DFT results

PET-MAD-S 1.6 (machine-learned potential) predicts that TiZr2Si2 (space group P4/mbm) has a cell volume per atom of 17.7 Å3/atom.
LDA predicts that rock-salt zinc oxide (remark: without LO-TO splitting) has a highest Γ-point phonon frequency of 245 1/cm. In the lab, ZnO (P63mc) shows a highest zone-centre phonon of 551.7 cm⁻¹ (single crystal, 10 K, inelastic neutron scattering).
r²SCAN predicts that Li2NaInCl6 (space group R3) (remark: without LO-TO splitting) has a highest Γ-point phonon frequency of 285 1/cm.
PBEsol predicts that full-Heusler TiRu2Sn has a cell volume per atom of 15.1 Å3/atom.
DD-RSH-CAM predicts that HfTi2S6 (space group P-31m) has a calculated min. direct gap of 1.732 eV.
PBEsol predicts that InBiSbTe (space group P-1) has a calculated Eg of 0.00 eV.
PBEsol gives ordered AlP0.2Sb0.8 (space group I-4) a static εr of 13.0.
Stillinger-Weber (force field) gives CdZn6S7 (space group R3m) a G_VRH of 26.49 GPa, a polycrystalline Young's modulus (Hill) of 71.32 GPa, a c11 of 112.4 GPa, a c12 of 55.36 GPa, a c13 of 59.51 GPa and a c33 of 123.4 GPa.
PBEsol predicts that SnSi5 (space group Imm2) (-4.5% uniaxial strain along [001]) has an E(ε) − E(0) of 13.71 meV/atom and a stress along the uniaxial loading direction (positive for tension) of -4.125 GPa.
MACE-MPA-0 (machine-learned potential) gives barium yttrium oxide (space group Fd-3m) a G_VRH of 33.32 GPa, a polycrystalline Young's modulus (Hill) of 90.05 GPa, a c11 of 127.0 GPa, a c12 of 87.79 GPa, a c44 of 47.53 GPa and a Poisson's ratio (Voigt–Reuss–Hill average) of 0.351. As measured, BaY2O4 (orthorhombic, Pnma) has a Young's modulus of 108 GPa.
PBEsol on HSE06 bands with spin–orbit coupling gives AlBP2 (space group P3m1) (-1% uniaxial strain along [11-20]) a directionally averaged electron mobility at 300 K of 774.1 cm2/V·s, a longitudinal electron mobility (parallel to stress, 300 K) of 561.6 cm2/V·s, a Tr(μh)/3 at T = 300 K of 425.7 cm2/V·s, a hole mobility parallel to the applied stress at 300 K of 822.0 cm2/V·s and an average hole mobility perpendicular to the stress at 300 K of 227.6 cm2/V·s.
r²SCAN gives NaGaAs (space group C2/m) (+1.12% shear strain between [001] and [010]) (remark: without LO-TO splitting) a highest Γ-point phonon frequency of 263 1/cm.
HSE06 predicts that Ga2Al3PBi4 (space group R3m) has a formation energy from the elements of -0.09 eV per atom.
PBEsol predicts that ScZr2ZnCu2Al3 (space group Amm2) has a cell volume per atom of 16.6 Å3/atom.
HSE06 predicts that MgZrIrTl (space group F-43m) has a calculated Eg of 1.02 eV.
PBEsol gives Mg2HgS3 (space group Cc) a cell volume per atom of 23.4 Å3/atom.
r²SCAN predicts that YLuV2O8 (space group I-4m2) has a cell volume per atom of 13.0 Å3/atom.
PBEsol+DMFT predicts that ZrRuZn2 (space group P4/mmm) (on the lattice of ZrRuAu2) has a largest long-lived d-shell local moment in the paramagnetic state of 0.113 Bohr magnetons, a largest instantaneous d-shell magnetic moment of 1.470 Bohr magnetons and a quasiparticle mass enhancement of 1.088.
PBEsol predicts that full-Heusler NbFe2Al (space group Fm-3m) (+2% biaxial strain in the (110) plane) has an E(ε) − E(0) of 12.80 meV/atom and a mean biaxial stress (tension positive) of 8.236 GPa.
optB86b-vdW gives A15 trimolybdenum silicide (space group Pm-3n) a cell volume per atom of 14.6 Å3/atom. As measured, it has a volume of 14.61 Å³/atom (diffraction).
PBEsol predicts that MgHfF6 (space group C2/m) (on the lattice of MgTiF6) (remark: without LO-TO splitting) has a highest Γ-point phonon frequency of 667 1/cm.
MACE-MPA-0 (machine-learned potential) predicts that Ti2WNi (space group Fm-3m) (+1.5% uniaxial strain along [001]) has an E(ε) − E(0) of 1.667 meV/atom and a stress along the uniaxial loading direction (positive for tension) of 2.385 GPa.
r2SCAN-L predicts that TiHfNiAu (space group P4mm) has a N(E) within ~0.2 eV of EF of 0.659 states/eV per atom and a Fermi-surface average of vF of 3.266 10⁵ m/s.
PBEsol gives LaCoNiAs2 (space group I-4m2) (-1% uniaxial strain along [001]) a magnetic moment per atom of 0.12 μB per atom.
PBEsol gives CaCu2 (space group Imma) a ρ(300 K) of 8.3 uOhm cm.
TM gives ordered Mg0.75Zn0.25O (space group P4/mmm) a cell volume per atom of 9.5 Å3/atom.
PBEsol gives ordered Cd0.6Zn0.4S0.8Se0.2 (space group R3m) (-1% uniaxial strain along [11-20]) an E(ε) − E(0) of 0.427 meV/atom and a stress along the uniaxial loading direction (positive for tension) of -0.594 GPa.
BEEF-vdW predicts that Mg3Ru2Ag (space group P4/mmm) has a calculated Eg of 0.00 eV.
PBEsol gives CdCu2Zn4 (space group I4/mmm) a N(E) within ~0.2 eV of EF of 0.290 states/eV per atom.
PBEsol+DMFT gives LaRhP (space group I41md) a largest long-lived d-shell local moment in the paramagnetic state of 0.055 Bohr magnetons, a largest instantaneous d-shell magnetic moment of 1.181 Bohr magnetons and a quasiparticle mass enhancement of 1.062.
PBEsol gives CaSc2In3 (space group P4/mmm) a N(E) within ~0.2 eV of EF of 0.745 states/eV per atom, a G_VRH of 23.16 GPa, a polycrystalline Young's modulus (Hill) of 61.34 GPa, a c11 of 64.81 GPa, a c12 of 55.00 GPa and a c13 of 54.11 GPa.
LDA predicts that CrNiSe2 (space group P-31m) (remark: not the ground state) has a formation energy from the elements of -0.23 eV per atom.